Computed values

Task: estimate the r²SCAN+D3(BJ)-ATM result for hexagonal delafossite YCuO2 (-1.6% uniaxial strain along [0001]).
Answer: total (electronic + ionic) dielectric constant 10.2

Task: estimate the r2SCAN meta-GGA result for Sr2CaPbTe4 (P2/m) (+1.5% uniaxial strain along [001], other dimensions held).
Answer: total (electronic + ionic) dielectric constant 18.3

Task: estimate the r²SCAN+D4 result for NaLiSrSiO4 (I-4) (-1% biaxial strain in the (001) plane).
Answer: total (electronic + ionic) dielectric constant 8.9

Task: estimate the DFT (PBEsol) result for BaLa2S4 (Fd-3m).
Answer: total (electronic + ionic) dielectric constant 13.3

Q: What does r2SCAN meta-GGA give for BaTaNO2 (P4mm)?
A: The total (electronic + ionic) dielectric constant is 32.6.
Experiment gives BaTaNO2 (alloy, Pm-3m) a static permittivity of 220 (film, low-frequency dielectric measurement).

Q: What does r2SCAN meta-GGA give for SrAl2O4 (strontium aluminate) (C2) (-0.75% biaxial strain in the (010) plane)?
A: The total (electronic + ionic) dielectric constant is 10.9.

Q: What does r2SCAN meta-GGA give for Li4AgCl5 (R-3m)?
A: The total (electronic + ionic) dielectric constant is 13.0.

Q: What does DFT (PBEsol) give for KMgBO3 (C2/c)?
A: The total (electronic + ionic) dielectric constant is 7.6.